Computed values

Calculations on trigonal Au1 Cu1 Sn2 (P-3m1) ((0001) plane strained biaxially by +2%) with RPBE yield a V/N of 23 Å³ per atom.

With PBE, we obtain for rhombohedral Ge5 Si3 Sn2 (R3m) a V/N of 25 Å³ per atom.

With revPBE, we obtain for rhombohedral barium titanate (at a pressure of 4 GPa) a V/N of 13 Å³ per atom. In the lab, BaTiO3 (R3m) at ambient pressure shows a volume of 12.84 Å³/atom (diffraction).

Calculations on hexagonal Bi1 In2 (P63/mmc) with PBE yield a V/N of 30 Å³ per atom.

Calculations on rhombohedral Co1 Fe1 Ni6 (R-3m) with MEAM (force field) yield a V/N of 11 Å³ per atom.

Calculations on rhombohedral O6 Ru1 Ti1 V2 (R3) with PBEsol yield a V/N of 10 Å³ per atom.

Calculations on tetragonal Br1 Cl5 Cs2 Tl2 (I4mm) (uniaxially strained by -3.6% along [100]) with PET-OMAD-S (machine-learned potential) yield a V/N of 34 Å³ per atom.

With optB88-vdW, we obtain for orthorhombic Hf3 O8 Zr1 (Cmmm) (at a pressure of 15 GPa) a V/N of 10 Å³ per atom.